Calculated properties

At the DFT-PBEsol level, a neutral Ga-on-C antisite (site 2 of 2) in Ti5Ga2C3 in R-3m (40-atom cell) shows an electronic DOS in a window of about ±0.4 eV centered on the Fermi energy of 0.402 states/eV per atom. According to PET-OMat-S (machine-learned potential), SnGe3CSi7 in Cm has a bulk elastic modulus of 78 GPa. At the BEEF-vdW level, SrFeSn3 in Fmm2 shows a net spin moment of 0.3 μ_B/atom. At the r2SCAN+D3(BJ)-ATM level, rock salt zirconium mononitride shows a cell volume per atom of 12 Å³ per atom. In experiments on it, the volume is 11.99 Å³/atom (diffraction). At the DFT-PBEsol level, the (11-20) surface of NbCoGe in P63mc (8.0 Å film) shows a surface energy of 2.6 J/m2. According to HISS, the (010) surface plane of Na3Sr2CaSb2Bi in Amm2 (13.9 Å thick) has a CBM depth below vacuum of 2.0 eV. At the DFT-r2SCAN level, the (110) surface plane of Pt5Al in P4/mmm (9.8 Å thick) shows a surface energy of 1.9 J/m2. At the SCAN level, a cerium substitutional on titanium (CeTi) in cubic titanium monocarbide (1-in-16 replacement) (remark: doubtful: it includes the strain energy of another functional's geometry) shows an energy of substitution of 4.3 eV. According to v2-sregTM, a neutral aluminum monovacancy (VAl) in La6Al2O in Fm-3m (36-atom supercell) has an electronic DOS in a window of about ±0.4 eV centered on the Fermi energy of 1.185 states/eV per atom. According to DFT-HSE06, an iron substitutional on vanadium (Fe_V) in Hf2TiV2S10 in P-3m1 (1-in-6 replacement) (remark: doubtful: the cells may differ in a second way, such as a distortion that only some of them made, so their differences needn't come from the stated change) has an electronic DOS in a window of about ±0.4 eV centered on the Fermi energy of 0.098 states/eV per atom and a spin polarisation of the electronic states near the Fermi level of 82.28 %. At the WC level, the (110) surface plane of Ta2AuAl in P4mm (6.0 Å thick) (remark: doubtful) shows an electronic DOS in a window of about ±0.2 eV centered on the Fermi energy of 0.693 states/eV per atom. According to TASK, the (100) surface plane of Sb2OS2 (antimony oxysulfide) in Cmc21 (5.8 Å thick) (remark: doubtful: the cells may differ in a second way, such as a distortion that only some of them made, so their differences needn't come from the stated change) has an ionisation energy of 5.2 eV. At the DFT-PBEsol level, KCdCl3 (potassium cadmium trichloride) in C2 shows a unit-cell parameter a of 22.86 Å, a b of 10.04 Å and a lattice parameter c of 7.236 Å. According to r2SCAN+D3(BJ)-ATM, Au2CuAg3In8 in P1 has an electronic DOS in a window of about ±0.4 eV centered on the Fermi energy of 0.365 states/eV per atom. At the DFT-HSE06 level, a neutral holmium monovacancy (VHo) in HoCu2Si2 in I4/mmm (25-atom supercell) shows an electronic DOS in a window of about ±0.4 eV centered on the Fermi energy of 0.226 states/eV per atom, a spin polarisation of the electronic states near the Fermi level of 0.27 %, a total spin moment m_s of the cell of 16.1 μB and a highest spin magnetic moment among all atomic sites of 4.039 μB. According to DFT-PBEsol, an aluminum substitutional on indium (AlIn) in La3RhPt2In3 in P31m (1-in-9 replacement) has an energy of substitution of -0.2 eV.